{"compound": "La2Zr2O7", "space_group": "Fd-3m", "method": "r2SCAN+D3", "single-crystal elastic constant C33 [GPa]": 285, "single-crystal elastic constant C44 [GPa]": 94.8, "single-crystal elastic constant C66 [GPa]": 94.8}
{"compound": "CaF2", "space_group": "Fm-3m", "method": "DFT-r2SCAN", "single-crystal elastic constant C33 [GPa]": 172, "single-crystal elastic constant C44 [GPa]": 35.4, "single-crystal elastic constant C66 [GPa]": 35.4, "measured": "C44 33.78 GPa, C66 33.8 GPa (fluorite, single crystal)"}
{"compound": "pyrite iron disulfide", "space_group": "Pa-3, no. 205", "method": "r2SCAN+D4", "single-crystal elastic constant C33 [GPa]": 421, "single-crystal elastic constant C44 [GPa]": 125, "single-crystal elastic constant C66 [GPa]": 125, "measured": "C44 107 GPa (pyrite)"}
{"compound": "tausonite (strontium titanate)", "method": "vdW-DF2", "single-crystal elastic constant C33 [GPa]": 289, "single-crystal elastic constant C44 [GPa]": 107, "single-crystal elastic constant C66 [GPa]": 107, "measured": "C44 124 GPa (cubic perovskite, 298 K)"}
{"compound": "PbCrO4", "space_group": "P21/c", "method": "PBE+U", "single-crystal elastic constant C33 [GPa]": 46.3, "single-crystal elastic constant C44 [GPa]": 21.9, "single-crystal elastic constant C66 [GPa]": 15.7}
{"compound": "pyrite-type nickel disulfide", "space_group": "Pa-3, no. 205", "method": "LAK", "single-crystal elastic constant C33 [GPa]": 152, "single-crystal elastic constant C44 [GPa]": 58.6, "single-crystal elastic constant C66 [GPa]": 58.6}
{"compound": "ZnO (zinc oxide)", "method": "vdW-DF2", "single-crystal elastic constant C33 [GPa]": 193, "single-crystal elastic constant C44 [GPa]": 37.7, "single-crystal elastic constant C66 [GPa]": 42.1, "measured": "C33 210.9 GPa (single crystal), C44 42.47 GPa, C66 44.3 GPa (hexagonal, class 6mm)"}
{"compound": "tetragonal Be4B (tetraberyllium boride)", "space_group": "P4/nmm, no. 129", "method": "RPBE", "single-crystal elastic constant C33 [GPa]": 298, "single-crystal elastic constant C44 [GPa]": 166, "single-crystal elastic constant C66 [GPa]": 106}
{"compound": "gamma-TiAl", "space_group": "P4/mmm", "method": "r2SCAN+D4", "single-crystal elastic constant C33 [GPa]": 172, "single-crystal elastic constant C44 [GPa]": 126, "single-crystal elastic constant C66 [GPa]": 49.7}
{"compound": "half-Heusler titanium nickel tin", "method": "r2SCAN+rVV10", "single-crystal elastic constant C33 [GPa]": 254, "single-crystal elastic constant C44 [GPa]": 74.4, "single-crystal elastic constant C66 [GPa]": 74.4}
{"compound": "manganese metasilicate clinopyroxene", "method": "optB86b-vdW", "single-crystal elastic constant C33 [GPa]": 234, "single-crystal elastic constant C44 [GPa]": 53.2, "single-crystal elastic constant C66 [GPa]": 41.2}
{"compound": "tetragonal spinel manganese(II,III) oxide", "method": "DFT-PBE", "single-crystal elastic constant C33 [GPa]": 125, "single-crystal elastic constant C44 [GPa]": 41.8, "single-crystal elastic constant C66 [GPa]": 26.1}